Q: What does LDA give for MgSiV2O8 (space group #38)?
A: The volume is 10.5 Å³/atom.

Task: estimate the revTPSS result for Ni3Fe3Sn2 (space group P-6m2).
Answer: total magnetic moment per atom 0.93 Bohr magnetons per atom

Q: What does PBE give for alabandite (MnS) (under 12 GPa) (remark: not the ground state)?
A: The total magnetic moment per atom is 1.91 Bohr magnetons per atom.

Q: What does LDA+U give for sarcopside-type Ni3P2O8 (space group P21/c) (at 6 GPa)?
A: The total magnetic moment per atom is 0.46 Bohr magnetons per atom.

Q: What does vdW-DF-C09 give for 2H-AlP?
A: The volume is 20.9 Å³/atom.

Task: estimate the PBEsol result for Sc2InAl2N5 (space group C2/c) (remark: doubtful).
Answer: hole effective mass mh* harmonically averaged over directions 0.526 m_e

Task: estimate the LDA result for AuAlPCl (space group #160) (remark: doubtful: it includes the strain energy of another functional's geometry).
Answer: enthalpy of formation -0.32 eV/atom

Q: What does LDA give for marcasite FeS2 (space group #58) (uniaxial strain ε = -1.6% along [001])?
A: The volume is 12.7 Å³/atom.
In the lab, unstrained FeS2 (Pnnm) shows a volume of 13.61 Å³/atom (diffraction).

Q: What does rev-vdW-DF2 give for InBN2 (space group R32)?
A: The volume is 12.9 Å³/atom.

Task: estimate the r2SCAN result for LiAuSe2 (space group #15).
Answer: Fermi-level density of states 0.058 states/eV per atom

Q: What does PBE+U give for FeCo3Ge2O8 (space group #12)?
A: The lattice parameter along the a axis is 10.45 Å, the cell parameter along the b axis is 11.95 Å, the c is 5.952 Å and the lattice angle β of the conventional cell is 124.7 degrees.

Q: What does MACE-MPA-0 (machine-learned potential) give for Pt6Ge2Si (space group #174)?
A: The GH is 21.52 GPa, the polycrystalline Young's modulus (Hill) is 62.22 GPa, the c11 is 220.2 GPa, the c12 is 201.5 GPa, the c13 is 168.1 GPa and the c33 is 208.3 GPa.

Q: What does PBEsol give for fluorite-type BiO2?
A: The K0 is 154 GPa.

Task: estimate the r2SCAN result for VZrTi2Si8 (space group #38).
Answer: enthalpy of formation -0.48 eV/atom

Task: estimate the PET-OMat-S (machine-learned potential) result for ReC2 (space group P63/mmc).
Answer: lowest zone-centre optic mode frequency (negative when imaginary) -88.51 cm^-1

Q: What does r2SCAN+rVV10 give for AgAuSn6Bi2 (space group C2)?
A: The electronic DOS in a window of about ±0.2 eV centered on the Fermi energy is 0.449 states/eV per atom.